Computed values

Compound, Space group, measured, Theory, K0 [GPa]
monoclinic CrNaSi₂O₆, C2/c, "bulk modulus 134 GPa (with a fitted pressure derivative of 2.0, by high-pressure x-ray diffraction, on a single crystal)", rev-vdW-DF2, 121